Simulation summary

formula & space group & case & theory & remark & highest zone-center phonon frequency [cm-1] & observed \\
\hline
intermetallic TiAgCu$_{2}$ & I$\bar{4}$m2 & - & EAM (force field) & doubtful: it relaxed to a cell whose proportions differ from the given one's by over 8%; without LO-TO splitting & 256 & - \\
3C-SiC & F$\bar{4}$3m & under 2 GPa pressure & DFT-PBEsol & without LO-TO splitting & 797 & SiC (3C (zinc blende), F-43m) at ambient pressure: highest zone-centre phonon 797.5 cm⁻¹ (292 K, FTIR reflectance) \\
ordered In$_{0.25}$Ga$_{0.5}$Al$_{0.25}$As & I$\bar{4}$2m & - & DFT-PBEsol & without LO-TO splitting & 362 & - \\
AlB2-type ZrB$_{2}$ & - & under 5 GPa pressure & PET-OMAD-S (machine-learned potential) & without LO-TO splitting & 763 & - \\
intermetallic TiW$_{2}$ & I4/mmm & - & DFT-r2SCAN & without LO-TO splitting & 265 & - \\
α-Ti & P6$_{3}$/mmc & ε$_{biax}$ = +1.6% in the (0001) plane & MEAM (force field) & without LO-TO splitting & 255 & - \\
rock-salt HfN & - & ε$_{biax}$ = +2% in the (001) plane & DFT-PBEsol & without LO-TO splitting & 521 & - \\
full-Heusler SnPd$_{2}$Lu & - & - & PET-OMAD-S (machine-learned potential) & without LO-TO splitting & 131 & - \\